First-principles data

Crystal; Space group; System; Method; Calculated energy band gap [eV]; experimental value
GeSi2; Imm2; -; LDA; 0.48; -
6H-PbI2; -; -; r²SCAN+rVV10; 2.59; PbI2 (P-3m1): band gap 2.32 eV (298 K, direct)
NaBiO2; C2/c; +1.5% uniaxial strain parallel to [001]; RPBE+D3; 1.16; -
massicot (PbO); -; sheared by +4.5% between the [001] and [100] axes; HSE06@PBE; 2.94; unstrained PbO (Pbcm): band gap 2.7 eV (at an unstated temperature)
Cr3Si-type Nb3Al; -; (001) biaxial strain, ε = -3%; SCAN; 0.00; unstrained Nb3Al (Pm-3n): band gap 0 eV (a metal, no gap)
CuAu-I ordered In0.5Ga0.5As; -; -; HSE06; 0.47; In0.5Ga0.5As (alloy, F-43m): band gap 0.72 eV (polycrystal, 300 K, direct, n = 5e16 to 2.5e18 cm-3, photoconductivity)
BaAl2SnO6; R32; at 5 GPa; PBE; 0.37; -
tetragonal WO3; P4/ncc; -; PBE0; 2.99; WO3 (P21/c): band gap 2.8 eV (n-type)
Zr5CN4; R-3m; at 6 GPa; PBEsol; 0.00; -
ordered Cd0.5Zn0.5Te; R3m; -; PBE0@PBE; 2.03; -
Mo2VS4Se2; -; two-dimensional crystal; r²SCAN; 0.00; -
PbBi2RuO6; Pmm2; at 4 GPa; optB86b-vdW; 0.00; -